First-principles data

IrNiSi$_4$ (space group R$\bar{3}$m, #166)
functional: PET-OMat-S (machine-learned potential)
formation enthalpy: -0.41 eV atom⁻¹

In4AsP3 (space group Pm-3m), +2% uniaxial strain along [110]
functional: HSE06 hybrid DFT
remark: doubtful: the k-mesh, or the interpolation on it, may be too coarse
DOS within ~0.2 eV of E$_F$: 0.358 states/eV per atom

MgCd4O5 (space group I-4), -2.25% uniaxial strain along [001], other dimensions held
functional: HSE06 hybrid DFT
lowest Γ-point phonon frequency excluding acoustic modes (imaginary reported as negative): 85.14 1/cm

LiAg$_2$Si (space group Fm$\bar{3}$m, #225), same cell size and shape as LiCu$_2$Si
functional: AM05
lowest Γ-point phonon frequency excluding acoustic modes (imaginary reported as negative): 187.5 1/cm

In$_2$O$_3$ (indium oxide) (space group R3m, #160)
functional: SCAN
V/N: 13.4 Å^3/atom
lab value: In2O3 (R-3c): volume = 12.61 Å³/atom (diffraction)

PbSi$_3$CGe$_3$ (space group Pmm2, #25), +3.6% biaxial strain parallel to (100)
functional: r2SCAN meta-GGA
DOS within ~0.2 eV of E$_F$: 0.026 states/eV per atom
strain energy E$_s$: 29.86 meV per atom
average in-plane stress (tensile positive): 6.104 GPa

Ga$_4$AlP$_2$BiSb$_2$ (space group Cm, #8)
functional: r2SCAN meta-GGA
remark: doubtful
electron band mass: 0.05 m_e

GaAl$_3$As$_4$ (space group P$\bar{4}$3m, #215), -3% biaxial strain parallel to (001)
functional: PET-OMat-S+D3(BJ) (machine-learned potential)
strain energy E$_s$: 14.43 meV per atom
average in-plane stress (tensile positive): -3.505 GPa

LiCu$_2$SbS$_4$ (space group I$\bar{4}$2m, #121)
functional: r2SCAN+D4
V/N: 19.8 Å^3/atom

WPt$_5$ (space group P$\bar{6}$2m, #189), ε_[1$\bar{1}$00] = +2%, uniaxial
functional: DFT-LDA
DOS within ~0.2 eV of E$_F$: 1.095 states/eV per atom

RuGe$_2$ (space group C2/m, #12), ε_[100] = +1%, uniaxial
functional: r2SCAN+rVV10
DOS within ~0.2 eV of E$_F$: 0.156 states/eV per atom
strain energy E$_s$: 1.395 meV per atom
longitudinal stress in uniaxial tension (+) or compression (−): 2.944 GPa

CaAuZn2Sn (space group Fmm2)
functional: DFT-LDA
DOS within ~0.4 eV of E$_F$: 0.433 states/eV per atom

TaRe$_3$ (space group P2/m, #10)
functional: HSE06 hybrid DFT
DOS within ~0.2 eV of E$_F$: 0.644 states/eV per atom
mean Fermi speed: 6.443 10⁵ m/s

BaPtS6 (space group P-1)
functional: MS0
V/N: 30.3 Å^3/atom

Cd$_2$STe (space group Pmn2$_1$, #31), 1 GPa
functional: DFT (PBEsol)
remark: without LO-TO splitting
highest phonon wavenumber at q = 0 (without LO–TO splitting): 277 1/cm

ScMgLa2 (space group Pmm2)
functional: r2SCAN meta-GGA
DOS within ~0.2 eV of E$_F$: 1.345 states/eV per atom
mean Fermi speed: 2.396 10⁵ m/s
intraband plasma frequency ω$_p$ (isotropic average): 3.320 eV
mean ρ$_0$ × λ over crystal directions: 14.46 10⁻¹⁶ Ω m²

LaLuIr4B4N2 (space group Cmmm)
functional: DFT (PBEsol)
B$_0$: 251 GPa

W$_4$Ag (space group I4/m, #87)
functional: PET-OMAD-S (machine-learned potential)
elastic constant C$_{44}$: 121.3 GPa
ν$_{VRH}$: 0.357
polycrystalline longitudinal elastic wave velocity v$_l$: 4.544 km/s
S-wave velocity of the polycrystalline material: 2.143 km/s
Debye temperature from elastic wave velocities: 285.2 K

NiCoS$_2$ (space group P$\bar{4}$m2, #115)
functional: HSE06 hybrid DFT
remark: not the ground state
magnetization M: 0.72 μ_B/atom

zinc gallate spinel
functional: HSE06+BSE
refractive index at λ = 589 nm from the Bethe–Salpeter equation: 1.990
lab value: refractive index = 2.074 (spinel, single crystal, at 300 nm, ellipsometry)

Ba$_2$AuP (space group Fm$\bar{3}$m, #225)
functional: PET-OMAD-S (machine-learned potential)
modulus of rigidity (Hill average): 22.90 GPa
polycrystalline Young's modulus (Hill): 58.08 GPa
elastic constant C$_{11}$: 82.96 GPa
elastic constant C$_{12}$: 21.20 GPa
elastic constant C$_{44}$: 18.71 GPa
ν$_{VRH}$: 0.268

Ga4PAsSb2 (space group P3m1)
functional: PET-OMat-S (machine-learned potential)
lowest Γ-point phonon frequency excluding acoustic modes (imaginary reported as negative): 35.02 1/cm
κ$_l$,avg (300 K): 12.43 W m-1 K-1
basal-plane (⊥ c) lattice thermal conductivity at T = 300 K: 14.10 W m-1 K-1
κ$_{ph}$ ∥ c at 300 K: 9.072 W m-1 K-1
mean phonon thermal conductivity κ$_{ph}$ at 300 K, excluding phonon-isotope scattering: 12.62 W m-1 K-1

2H-germanium, ε_[1$\bar{1}$00] = +3%, uniaxial
functional: DFT (PBEsol)
strain energy E$_s$: 7.474 meV per atom
longitudinal stress in uniaxial tension (+) or compression (−): 3.312 GPa

BaIn$_2$TeSe$_3$ (space group C2, #5), -2% biaxial strain parallel to (100)
functional: PET-OMat-S+D3(BJ) (machine-learned potential)
V/N: 31.5 Å^3/atom